Calculated properties

Cs$_2$AsPS$_6$ (Imm2) was studied in PET-MAD-S 1.6 (machine-learned potential), where its heat of formation equals -0.77 eV/atom. Within PET-OMAD-S (machine-learned potential), LaPdZnGe$_2$ (I$\bar{4}$m2) is found to have a heat of formation of -0.75 eV/atom. Within r²SCAN+rVV10, NiPtTe$_{10}$ (C2/m) (remark: doubtful: it includes the strain energy of another functional's geometry) is found to have a heat of formation of -0.11 eV/atom. ordered Hg$_{0.25}$Zn$_{0.75}$Se (Cm) was studied in DFT (PBEsol), where its heat of formation equals -0.54 eV/atom. Within LAK, Pb8Se3Te5 (P2/m) is found to have a heat of formation of -0.56 eV/atom. Within HSE06 hybrid DFT, MgZnCd4S2Se4 (Cm) is found to have a heat of formation of -0.89 eV/atom. Within SevenNet-0 (machine-learned potential), LaLu5Nb2O14 (C2/m) is found to have a heat of formation of -3.36 eV/atom. Within rVV10, Mo$_3$SeS$_3$Te$_2$ (Cm) is found to have a heat of formation of -0.61 eV/atom. Within revTPSS, Hf$_5$Ti$_2$C$_3$N$_4$ (R3m) (remark: doubtful: it includes the strain energy of another functional's geometry) is found to have a heat of formation of -1.51 eV/atom. Ba3Ag2Au2In2 (Cm) was studied in DFT (PBEsol), where its heat of formation equals -0.47 eV/atom. Within r2SCAN meta-GGA, ordered Sc$_3$Pt$_2$Al$_{0.5}$Ga$_{0.5}$ (C2/m) is found to have a heat of formation of -1.12 eV/atom. Within r²SCAN+rVV10, ordered InSe$_{0.75}$S$_{0.25}$ (Pm) (remark: doubtful: it includes the strain energy of another functional's geometry) is found to have a heat of formation of -0.67 eV/atom. ordered Ta$_{2.5}$Nb$_{1.5}$N$_3$ (C2/m) was studied in rVV10 (remark: doubtful: it includes the strain energy of another functional's geometry), where its heat of formation equals -0.92 eV/atom. LiInSi$_2$O$_6$ clinopyroxene was studied in r²SCAN+D4 (remark: doubtful: it includes the strain energy of another functional's geometry), where its heat of formation equals -2.73 eV/atom. Within HSE06 hybrid DFT, NaBaAgSnS$_4$ (I$\bar{4}$) (remark: doubtful: it includes the strain energy of another functional's geometry) is found to have a heat of formation of -1.11 eV/atom. Within MS-PBEl, hexagonal Ga2S3 (P61) (remark: doubtful: it includes the strain energy of another functional's geometry) is found to have a heat of formation of -0.63 eV/atom. In experiments on Ga2S3 (Cc), the formation enthalpy is -516 kJ/mol, or -1.07 eV/atom (298 K, thermochemical tables). SrZn$_2$F$_6$ (P$\bar{3}$1m) was studied in PET-MAD-S 1.6 (machine-learned potential), where its heat of formation equals -3.16 eV/atom. A sheet of SnS (Cmc2$_1$) (1L) was studied in PET-OMat-S (machine-learned potential) (remark: doubtful: it includes the strain energy of another functional's geometry), where its heat of formation equals -0.42 eV/atom. NaBaHgBi (F-43m) was studied in PET-MAD-S 1.6+D3(BJ) (machine-learned potential), where its heat of formation equals -0.74 eV/atom. Within HSE06 hybrid DFT, ordered Mg$_{0.4}$Zn$_{0.6}$S (Imm2) is found to have a heat of formation of -1.21 eV/atom. Within r²SCAN+rVV10, ordered Hf$_{3.5}$Zr$_{0.5}$FeNiAs$_2$ (Cm) is found to have a heat of formation of -0.74 eV/atom. Within DFT (PBEsol), CaLa$_2$YIn$_8$ (R3m) is found to have a heat of formation of -0.46 eV/atom. U$_2$Ir$_2$Sn (P4/mbm) was studied in rVV10 (remark: doubtful), where its heat of formation equals -0.57 eV/atom. Bi$_2$PbSnO$_6$ (R3) was studied in r2SCAN meta-GGA, where its heat of formation equals -1.39 eV/atom. ZrAuCu (I4mm) was studied in r²SCAN+SOC (remark: doubtful: it includes the strain energy of another functional's geometry), where its heat of formation equals -0.41 eV/atom. SrLaCu$_2$Sb$_2$ (P$\bar{3}$m1) was studied in r²SCAN+SOC (remark: doubtful: it includes the strain energy of another functional's geometry), where its heat of formation equals -0.88 eV/atom. Within r2SCAN meta-GGA, Hg2SSe (I-42d) (remark: doubtful: it includes the strain energy of another functional's geometry) is found to have a heat of formation of -0.26 eV/atom. Within r2SCAN meta-GGA, AgCuAl (P2$_1$/m) is found to have a heat of formation of -0.08 eV/atom. ordered Ba$_{0.5}$Sr$_{1.5}$Ca$_2$Bi$_2$S (Amm2) was studied in PET-OMAD-S (machine-learned potential), where its heat of formation equals -1.31 eV/atom. orthorhombic LaInO3 (Pnma) was studied in DFT (PBEsol), where its heat of formation equals -2.62 eV/atom. Cs$_2$AgCuBr$_6$ (I4/mmm) was studied in PET-OMat-S (machine-learned potential), where its heat of formation equals -1.07 eV/atom. Within HSE06 hybrid DFT, Sc3CuZn3Si2 (P-62m) (remark: doubtful: it includes the strain energy of another functional's geometry) is found to have a heat of formation of -0.63 eV/atom.